formula, space group, functional, volume [Å³/atom], experiment
Ag8HfGe3Se4S8, "Cm, No. 8", r2SCANh, 23.9, -
Ba7Ru4O15Br2, "R-3m, No. 166", r²SCAN, 18.5, volume 18.31 Å³/atom (diffraction)
LaGaSe2, "Pm, No. 6", r²SCAN, 25.0, -
AgCuCdSiS4, "I-4, No. 82", HSE, 20.9, -